Ag2Mn9O19 in No. 12
functional: r²SCAN
net magnetization: 0.93 μB/atom

GaN
functional: HSE06@PBE
computed lowest direct band-gap energy E_dir: 2.900 eV
experiment: band gap = 3.5 eV (wurtzite)